Simulation summary

Compound; Symmetry; Case; experimental value; Theory; Calculated band gap [eV]
calcium peroxide (CaO₂); C2/c, monoclinic; -4.5% biaxial strain parallel to (001), zero out-of-plane strain; -; r2SCANh; 4.80
TaMnIrAl; F4̄3m, cubic; under uniaxial strain of -0.75% in the [111] direction; -; HSE06 hybrid DFT; 0.89
strontium orthoplumbate (Sr₂PbO₄); P2₁/m, monoclinic; -; Sr2PbO4 (Pbam): optical gap 1.75 eV (roughly, at room temperature, by diffuse reflectance, on a powder); MS-B86bl; 1.85
ordered MgS₀.₅Te₀.₅; I4̄2d, tetragonal; -; -; PBEsol+D3(BJ)+U; 2.35
yttrium orthovanadate (YVO₄); I4₁/amd, tetragonal; +3% [001]/[100] shear strain; unstrained YVO4 (I41/amd): band gap 3.7 eV (phosphor host, Eu activated); r2SCAN meta-GGA; 3.33
alpha-PbO2-type magnesium hydride; -; relaxed from the Pbcn phase; -; PBE0; 5.47
Co6Zn3Sn2Pb; Immm; -; -; HSE06 hybrid DFT; 0.00
ordered CuAlSe₀.₅S₁.₅; C2, monoclinic; -; -; BLYP; 1.65
CdPbF₆; R3̄, rhombohedral; (0001) plane strained biaxially by +3%; -; DFT-LDA; 2.32
SrSiN₂; I4̄2d, tetragonal; -; SrSiN2 (P21/c): band gap 4.2 eV (powder, diffuse reflectance); evGW0@PBEsol; 4.85
PbCdSe₂; R3̄m, rhombohedral; under uniaxial strain of +1% in the [0001] direction; -; r2SCANh; 1.13
Mg2Cd3S3Se2; R3m; -3% biaxial strain in the (0001) plane; -; HSE06 hybrid DFT; 1.76